With DFT-PBE, we obtain for TbSbTe (space group P4/nmm, no. 129) a cell volume per atom of 29 Å³/atom.

Calculations on SnZr3H (space group Pm-3m, no. 221) with DFT-r2SCAN yield a cell volume per atom of 18 Å³/atom.

With r2SCAN+rVV10, we obtain for Cu2Na3SiP3 (space group Pmmn, no. 59) a cell volume per atom of 17 Å³/atom.

Calculations on Sn2YTlS4 (space group R-3m, no. 166) with DFT-r2SCAN yield a cell volume per atom of 26 Å³/atom.

Calculations on Al3CoEuSi (space group Cmcm, no. 63) with DFT-r2SCAN yield a cell volume per atom of 17 Å³/atom.

Calculations on TlCdK (space group Imma, no. 74) with DFT-r2SCAN yield a cell volume per atom of 31 Å³/atom.

Calculations on Mg3Cr2O6 (space group C2/m) with r2SCAN+U yield a cell volume per atom of 10 Å³/atom.

Calculations on K2NaAlAs2 (space group Ibam) with DFT-r2SCAN yield a cell volume per atom of 27 Å³/atom.

With DFT-r2SCAN, we obtain for plumbous sulfate (space group I41/a, no. 88) a cell volume per atom of 13 Å³/atom.

With r2SCAN+rVV10, we obtain for SrBaI3 (space group Cc, no. 9) a cell volume per atom of 42 Å³/atom.

Calculations on Rb2CuFeO4 (space group I-4) with DFT-PBE yield a cell volume per atom of 17 Å³/atom.

With DFT-PBE, we obtain for RbGeF3 (space group R3m, no. 160) a cell volume per atom of 21 Å³/atom.

Calculations on Ta2O4TeI (space group Cm) with DFT-r2SCAN yield a cell volume per atom of 20 Å³/atom.

With DFT-r2SCAN, we obtain for AcOF (space group P4/nmm) a cell volume per atom of 18 Å³/atom.

With DFT-r2SCAN, we obtain for Mn5Na6Te8 (space group C2, no. 5) a cell volume per atom of 30 Å³/atom.

Calculations on Cs2ZrB2O6 (space group R-3m, no. 166) with r2SCAN+rVV10 yield a cell volume per atom of 15 Å³/atom.

Calculations on NbSBr (space group R3m, no. 160) with r2SCAN+rVV10 yield a cell volume per atom of 22 Å³/atom.

With DFT-r2SCAN, we obtain for AlCo2Ge2 (space group P-3m1, no. 164) a cell volume per atom of 13 Å³/atom.

With DFT-r2SCAN, we obtain for Zr2GaC (space group P63/mmc) a cell volume per atom of 17 Å³/atom.

With DFT-r2SCAN, we obtain for Na2Sr8Si3Bi2 (space group R-3m) a cell volume per atom of 38 Å³/atom.

When AgTlSe (Pnma) is measured, the volume is 25.11 Å³/atom (diffraction). With DFT-PBE, we obtain for AgTlSe (space group Pnma, no. 62) a cell volume per atom of 25 Å³/atom.

Calculations on YPd3S4 (space group Pm-3n) with DFT-r2SCAN yield a cell volume per atom of 19 Å³/atom.

Calculations on Ac2Te2Se (space group R-3m, no. 166) with r2SCAN+rVV10 yield a cell volume per atom of 41 Å³/atom.

Calculations on U2BN (space group R-3m) with DFT-r2SCAN yield a cell volume per atom of 14 Å³/atom.

Calculations on Al4RhLaSi2 (space group P4/mmm, no. 123) with DFT-r2SCAN yield a cell volume per atom of 18 Å³/atom.

Experiment gives MgCl2 (P-3m1) a volume of 22.68 Å³/atom (diffraction). With DFT-PBE, we obtain for anhydrous magnesium chloride (space group Fm-3m, no. 225) a cell volume per atom of 22 Å³/atom.

Calculations on Ir7Os5 (space group R-3, no. 148) (NM calculation) with DFT-r2SCAN yield a cell volume per atom of 14 Å³/atom.

With r2SCAN+U, we obtain for CrMnBeO4 (space group P21/c, no. 14) a cell volume per atom of 9 Å³/atom.

With optB86b-vdW, we obtain for ordered CsSr0.5Ca0.5Br3 (space group C2/m, no. 12) a cell volume per atom of 36 Å³/atom.

Calculations on Zr2Nb5Ga (space group P4/mmm) with DFT-PBE yield a cell volume per atom of 19 Å³/atom.

With DFT-r2SCAN, we obtain for RuPa2Si3 (space group P6/mmm, no. 191) a cell volume per atom of 19 Å³/atom.

Calculations on Ag2Li3NaS3 (space group Ama2, no. 40) with DFT-PBE yield a cell volume per atom of 19 Å³/atom.